First-principles data

zinc(II) oxide (ZnO) (space group P3m1, #156)
functional: r2SCAN meta-GGA
onset of strong absorption (10 per μm): 3.030 eV
reflectance at 589 nm: 12.52 %
refractive index at 589 nm: 2.039
extinction coefficient at 589 nm: 0.297
refractive index at 193 nm: 2.011
extinction coefficient at 193 nm: 0.400
observed: ZnO (wurtzite, P63mc): refractive index = 2.008 (one of two listed values)

PbHg3S4 (space group P-43m)
functional: r2SCAN meta-GGA
hole mass (harmonic mean over directions): 1.423 m_e
shear modulus (Hill average): 4.56 GPa
Young's modulus (Hill average): 13.29 GPa
elastic constant C11: 59.52 GPa
elastic constant C12: 47.82 GPa

Zn4Cu3Ag (space group P4/mmm, #123)
functional: PET-OMat-S (machine-learned potential)
elastic constant C44: 66.19 GPa
Poisson's ratio (Hill average): 0.380
longitudinal speed of sound in a polycrystal: 4.086 km/s
transverse speed of sound in a polycrystal: 1.801 km/s
elastic Debye temperature: 252.4 K

Mg4VO5 (space group I4/m), spins up-up-down
functional: r2SCAN meta-GGA
magnetic moment: 0.10 μB per atom

Cu2Ga4S6IBr (space group P1), at 6 GPa
functional: HSE06 hybrid DFT
longest distance from Ga to its first shell of neighbours: 2.489 Å
change in volume: -9.993 %

AuPdHf (space group I4mm, #107)
functional: GGA-PBEsol
density of states within about 0.2 eV of the Fermi level: 0.358 states/eV per atom
mean Fermi velocity: 5.672 10⁵ m/s
shear modulus (Hill average): 66.16 GPa
Young's modulus (Hill average): 177.1 GPa
elastic constant C11: 222.6 GPa
elastic constant C12: 179.1 GPa

Cu2YLaO4 (space group P-3m1, #164)
functional: SCAN
remark: doubtful
hole mass (harmonic mean over directions): 3.441 m_e

GaZnNi4Hf2 (space group P-31m, #162)
functional: r2SCAN meta-GGA
volume: 14.0 Å³ per atom

CSe2 (space group R-3c), at 1 GPa
functional: HSE06+D3
lattice constant a: 12.27 Å
lattice constant c: 15.76 Å
density: 3.298 g/cm³
mean distance to the nearest neighbour: 1.685 Å
mean distance from the Se site to its first shell of neighbours: 1.685 Å

TaHf3C2N2 (space group R-3m, #166)
functional: GGA-PBEsol
volume: 11.4 Å³ per atom

ordered Sn0.5Ge0.5Se0.125S0.125Te0.75 (space group Pm, #6), (001) biaxial strain, ε = -2%
functional: GGA-PBEsol
theoretical band gap: 0.00 eV

Cr5Ir (space group P4/mmm), at 8 GPa
functional: DFT-LDA
density of states within about 0.2 eV of the Fermi level: 1.025 states/eV per atom

Au5Rh (space group C2/m, #12)
functional: LAK
remark: doubtful: it includes the strain energy of another functional's geometry
formation energy: 0.13 eV per atom

Al6NAs5 (space group R3)
functional: GGA-PBEsol
volume: 20.1 Å³ per atom

GaBiSO6 (space group P312, #149)
functional: r2SCAN meta-GGA
elastic constant C33: 232.8 GPa
elastic constant C44: 79.83 GPa
Poisson's ratio (Hill average): 0.307
longitudinal speed of sound in a polycrystal: 6.427 km/s
transverse speed of sound in a polycrystal: 3.394 km/s
elastic Debye temperature: 503.3 K

C26H10F4S4 (space group P2_1/c, #14)
functional: HSE06+D3(BJ)
volume: 11.4 Å³ per atom
observed: volume = 11.46 Å³/atom (113 K, diffraction)

iron sesquisulfide (Fe2S3) (space group P-31c, #163)
functional: DFT-LDA
remark: doubtful: it includes the strain energy of another functional's geometry
energy relative to the C2/m structure: -169.1 meV/atom

Co3Fe (space group Pmmn, #59), 7.5 GPa
functional: GGA-PBEsol
density of states within about 0.4 eV of the Fermi level: 1.616 states/eV per atom
spin polarisation near the Fermi level: 9.72 %
largest spin moment on one atom: 2.157 μB

AgPt6Sc (space group P4/mmm, #123)
functional: r2SCAN+SOC
volume: 15.7 Å³ per atom

ordered Mg0.25Zn0.75Se0.25S0.25Te0.5 (space group Cm, #8)
functional: MACE-MPA-0 (machine-learned potential)
remark: without LO-TO splitting
highest zone-center phonon: 298 cm⁻¹

Pd2Ni2GeTi (space group P4mm, #99)
functional: GGA-PBEsol
formation energy: -0.39 eV per atom

AlGa4CuTe8 (space group P-42m, #111)
functional: GGA-PBEsol
volume: 29.4 Å³ per atom

RhFeTaTi (space group F-43m, #216)
functional: BLYP
remark: doubtful: it includes the strain energy of another functional's geometry
formation energy: -0.35 eV per atom

Cd5TiSc4 (space group P4/mmm, #123)
functional: r2SCAN meta-GGA
theoretical band gap: 0.00 eV